DFT-PBEsol run on Cr3N (P-6m2), at the lattice parameters of Co3N finished: lowest zone-center optical phonon frequency (negative if imaginary) = -80.87 cm-1
DFT-PBEsol run on MgPb2SnS4 (C2/m) (remark: doubtful) finished: static relative permittivity = 74.2
CHGNet 0.3.0+D3(BJ) (machine-learned potential) run on MgGeO3 ilmenite, -1% [0001] uniaxial strain finished: average volume per atom = 9.8 Å3/atom; vs expt.: unstrained MgGeO3 (R-3): volume 9.67 Å³/atom (diffraction)
DFT-PBEsol run on MgFeNi2C (P4/mmm) finished: calculated band gap = 0.00 eV
SevenNet-0 (machine-learned potential) run on PbSnSSe (R3m) (remark: without LO-TO splitting) finished: highest-frequency Γ mode without LO–TO splitting = 177 cm-1
r²SCAN+D3(BJ)-ATM run on K2TiRuO6 (Fm-3m) finished: formation energy = -2.02 eV/atom
r²SCAN+D3(BJ) run on Ga4Te3Se (P3m1), [0001]–[11-20] shear strain: +0.75% (remark: without LO-TO splitting) finished: highest-frequency Γ mode without LO–TO splitting = 294 cm-1
WC run on CsAg2F3 (Immm) finished: lowest zone-center optical phonon frequency (negative if imaginary) = 39.74 cm-1
PET-OMat-S (machine-learned potential) run on ScZr2ZnN (P4/mmm) finished: shear modulus (VRH average) = 82.57 GPa, modulus of elasticity (Hill average) = 204.3 GPa, elastic modulus C11 = 277.6 GPa, elastic modulus C12 = 70.68 GPa, elastic modulus C13 = 60.15 GPa, elastic modulus C33 = 233.3 GPa
DFT-PBEsol run on Pd7In (I4/mmm) finished: lowest zone-center optical phonon frequency (negative if imaginary) = 99.98 cm-1
PBEsol+D3(BJ) run on Zn2Cd3S3Te2 (C2) (remark: doubtful: it includes the strain energy of another functional's geometry) finished: formation energy = -0.53 eV/atom
DFT-r2SCAN run on Cs3TlF4 (R3m) finished: electron effective mass = 0.66 m_e
DFT-r2SCAN run on Zn3Sn2Te5 (C2/m) (remark: without LO-TO splitting) finished: highest-frequency Γ mode without LO–TO splitting = 138 cm-1
SCAN+rVV10 run on B19 TiPt, -2% (001) biaxial strain finished: calculated band gap = 0.00 eV
MACE-MPA-0 (machine-learned potential) run on LaGaSi (Pmmm) finished: formation energy = -0.72 eV/atom
HSEsol run on PbSb2O6 (C2/m), on the lattice of PbV2O6 finished: calculated minimum vertical band gap = 2.295 eV
r²SCAN+rVV10 run on Ir4GeSi (P4/mmm) finished: electronic density of states near the Fermi level (within about 0.2 eV) = 0.808 states/eV per atom
r²SCAN+D3(BJ) run on In5P3As2 (Imm2) finished: calculated band gap = 0.70 eV; vs expt.: In5P3As2 (alloy, F-43m): band gap 0.93 eV (film, 4 K, photoluminescence)
DFT-HSE06 run on Mg2Cd2TeS3 (Cm) finished: formation energy = -1.05 eV/atom
DFT-r2SCAN run on MoO3 (P63), -2.4% (10-10) biaxial strain finished: lowest zone-center optical phonon frequency (negative if imaginary) = 161.5 cm-1, ⟨ε_∞⟩ = 5.929, direction-averaged n(0) = 2.435; vs expt.: unstrained MoO3 (Pnma): electronic permittivity 5.31, refractive index 2.3
HISS run on Ir2CuAl (Fm-3m) (remark: without LO-TO splitting) finished: highest-frequency Γ mode without LO–TO splitting = 332 cm-1
r²SCAN+D3(BJ) run on β-cristobalite SiO2 (I-42d), +4.5% biaxial strain in the (110) plane, other dimensions held finished: strain energy = 16.68 meV atom⁻¹, ⟨σ_∥⟩ (tension positive) = 3.879 GPa
DFT-r2SCAN run on Ir2Cu3Al3 (P-62m) finished: calculated density = 9.888 g/cc, avg. NN distance r_NN = 2.503 angstrom, a-axis lattice constant = 6.708 angstrom, unit-cell edge length c = 2.827 angstrom, average distance from the Ir site to its 11 nearest neighbors = 2.624 angstrom
SevenNet-0 (machine-learned potential) run on VPSe (Immm), at the lattice parameters of NbPSe finished: lowest zone-center optical phonon frequency (negative if imaginary) = 82.39 cm-1